First-principles data

formula & symmetry & case & theory & remark & cell volume per atom [Å³ per atom] & experiment \\
\hline
HFeS2 & Cmcm & at 12 GPa & PBE & doubtful & 13 & - \\
tetragonal AgCsF$_{3}$ & I4/mcm, no. 140 & under biaxial strain of +1.6% in the (001) plane & vdW-DF-cx & - & 18 & unstrained AgCsF3 (I4/mcm): volume 17.94 Å³/atom (diffraction) \\
hexagonal AuGaSc & P6$_{3}$mc, no. 186 & under biaxial strain of -1.6% in the (0001) plane & PBE & - & 18 & - \\
cubic Ir$_{3}$Pa & Pm$\bar{3}$m, no. 221 & under biaxial strain of +2.4% in the (001) plane & PBEsol & - & 17 & unstrained Ir3Pa (Pm-3m): volume 16.57 Å³/atom (diffraction) \\